[revPBE] PrScO3 in Pnma, orthorhombic: volume = 13.6 Å³/atom; vs experiment: volume 13.01 Å³/atom (298 K, diffraction)